Computed values

| Formula | Symmetry | System | Method | Remark | Formation energy [eV/atom] | measured |
|---|---|---|---|---|---|---|
| Re1 Se1 Te3 W1 | P3m1 | - | vdW-DF-cx | - | 0.04 | - |
| Cr1 Ga1 Ru1 | P3m1 | - | DFT-LDA | doubtful: it includes the strain energy of another functional's geometry | -0.01 | - |
| In4 Pb1 | P3̄m1 | - | PET-MAD-S 1.6 (machine-learned potential) | - | 0.02 | In0.8Pb0.2 (alloy, I4/mmm): formation enthalpy 0.7949 kJ/mol (315 K, liquid tin solution calorimetry) |
| Ca4 Cu5 In2 Zn1 | Amm2 | - | HSE06 hybrid DFT | doubtful: it includes the strain energy of another functional's geometry | -0.21 | - |
| Hf3 Ir4 Si4 | Immm | - | SevenNet-l3i5 (machine-learned potential) | - | -0.98 | - |
| Sn2STe | P4/mmm | - | r²SCAN+rVV10 | - | -0.28 | - |
| ordered Cd₀.₅Zn₀.₅Se₀.₇₅Te₀.₂₅ | C2 | - | mBEEF | doubtful: it includes the strain energy of another functional's geometry | -0.65 | - |
| Cu1 Sn1 Sr1 | P6₃/mmc | - | GGA-PBEsol | - | -0.40 | - |
| AgIn6Sn | P4/mmm | - | r2SCAN meta-GGA | - | 0.06 | - |
| Au1 Nb3 Ta2 | Cmmm | - | HSE06 hybrid DFT | - | -0.03 | - |
| La1 Nb1 O4 | I4₁/amd | - | HSE06 hybrid DFT | doubtful: it includes the strain energy of another functional's geometry | -3.29 | - |
| GeSb4STe6 | P-3m1 | - | TPSS | doubtful: it includes the strain energy of another functional's geometry | -0.14 | - |
| Ag2 Ge1 S2 Se2 Sr1 | P1 | 50% unlike-species pairs, P1 ordering | HSE06 hybrid DFT | - | -0.81 | - |
| Mo1 Pt3 | Pmmn | - | DFT-LDA | doubtful: it includes the strain energy of another functional's geometry | -0.30 | - |
| ordered Ta₁.₅Nb₀.₅WPt | Pmm2 | - | GGA-PBEsol | - | -0.30 | - |
| Ag1 Eu1 F1 Se1 | P4/nmm | - | SevenNet-0 (machine-learned potential) | - | -1.99 | - |
| NaIBr2 | R-3m | - | HSE06 hybrid DFT | - | -0.95 | - |
| Fe1 Ni1 Pt10 | P2/m | - | HSE06 hybrid DFT | not the ground state; doubtful | -0.20 | - |
| P1 Sb2 Sr3 | P6̄2m | - | PET-MAD-S 1.6 (machine-learned potential) | - | -1.18 | - |
| ordered LiCNSe₀.₅S₀.₅ | Pm | - | RPA@r²SCAN | doubtful: it includes the strain energy of another functional's geometry | -0.37 | - |
| In1 Ni2 U1 | Fm3̄m | - | r2SCAN meta-GGA | - | -0.09 | - |
| As1 Cu1 Hf1 Si1 | P4/nmm | - | HSE06 hybrid DFT | doubtful: it includes the strain energy of another functional's geometry | -0.65 | - |
| Cu1 P2 U1 | P4/nmm | - | SevenNet-0 (machine-learned potential) | - | -0.69 | - |
| Co1 Ir1 Ni1 | P3m1 | - | GGA-PBEsol | - | 0.08 | - |
| Al4 Co5 Nb2 Ni1 | I4/mmm | - | rev-vdW-DF2 | doubtful: it includes the strain energy of another functional's geometry | -0.48 | - |
| Co2 Fe8 Mn1 | C2/m | - | MACE-MPA-0 (machine-learned potential) | - | 0.00 | - |
| Ge1 Ta8 | I4/mmm | - | r2SCAN meta-GGA | - | -0.07 | - |
| K1 Nb2 O6 Y1 | I4̄2m | - | GGA-PBEsol | - | -2.74 | - |
| Pt3Al4 | R-3m | - | MS2 | doubtful: it includes the strain energy of another functional's geometry | -0.95 | - |
| C1 Mo2 Zn2 | P6₃/mmc | - | PET-OMAD-S (machine-learned potential) | - | 0.03 | - |
| Co4 Ir4 Rh1 Ta3 | P2/m | - | r²SCAN+rVV10 | doubtful: it includes the strain energy of another functional's geometry | -0.43 | - |
| Ba1 Mo1 Se3 | Pm3̄m | - | GGA-PBEsol | - | -0.87 | - |